{"formula": "Sr2NiIrO5", "sg": "P4/mmm", "case": "no spin", "xc": "r2SCAN", "ρ [g/cm^3]": 7.30, "energy of cohesion [eV/atom]": 5.12, "DOS(EF) [per eV per atom]": 0.48}
{"formula": "trigonal yttrium iron bromide YFeBr", "sg": "No. 164", "xc": "PBEsol+DMFT at 600 K", "smaller of the magnetic-ion shares of the valence and conduction band edge states in DMFT, taken as 0 when no gap exists or a wide band sets it [%]": 0.0}
{"formula": "tetragonal strontium nickel ruthenium boride SrNiRuB2", "sg": "No. 129", "xc": "PBEsol", "formation enthalpy [eV/atom]": -0.21}
{"formula": "monoclinic copper manganese oxide Cu2MnO5", "sg": "No. 9", "xc": "r2SCAN+U", "theoretical VBM–CBM gap [eV]": 0.69}
{"formula": "Cs3(SO4)F", "sg": "P-43m", "xc": "HSE06", "theoretical VBM–CBM gap [eV]": 6.12}
{"formula": "tetragonal gadolinium nickel boride GdNi2B2", "sg": "No. 139", "xc": "r2SCAN", "formation enthalpy [eV/atom]": -0.44}
{"formula": "CuCrZrSe4", "sg": "P4122", "xc": "r2SCAN+rVV10", "formation enthalpy [eV/atom]": -1.02}
{"formula": "hexagonal ordered KAuTe0.5Se0.5", "sg": "No. 189", "xc": "PBE", "ρ [g/cm^3]": 5.78, "formation energy with respect to competing phases [meV atom⁻¹]": 25, "energy of cohesion [eV/atom]": 2.84, "DOS(EF) [per eV per atom]": 0.019}
{"formula": "tetragonal lanthanum antimonide La2Sb", "sg": "No. 139", "expt.": "volume = 32.32 Å³/atom (diffraction)", "xc": "PBE", "atomic volume [Å³ per atom]": 32.9}
{"formula": "monoclinic MnH2BO3(OH)", "sg": "No. 4", "xc": "PBE", "atomic volume [Å³ per atom]": 10.4}
{"formula": "trigonal sodium lithium manganese sulfide NaLiMnS2", "sg": "No. 156", "xc": "r2SCAN", "ρ [g/cm^3]": 2.62, "formation energy with respect to competing phases [meV atom⁻¹]": -17, "energy of cohesion [eV/atom]": 3.69}
{"formula": "monoclinic iron vanadium fluoride Fe2VF6", "sg": "No. 12", "xc": "r2SCAN+U", "ρ [g/cm^3]": 4.22}
{"formula": "Cu2AlBS4", "sg": "I-4", "xc": "r2SCAN+rVV10", "atomic volume [Å³ per atom]": 16.0}
{"formula": "triclinic CsAlGe3O8", "sg": "No. 2", "xc": "r2SCAN+rVV10", "formation enthalpy [eV/atom]": -2.20}
{"formula": "orthorhombic thallium manganese fluoride TlMn2F5", "sg": "No. 44", "xc": "r2SCAN+U", "net magnetic moment μ [μB/atom]": 0.00}
{"formula": "CdFe2F6", "sg": "C2/m", "xc": "r2SCAN+U", "remark": "the magnetic order is undecided", "net magnetic moment μ [μB/atom]": 0.00}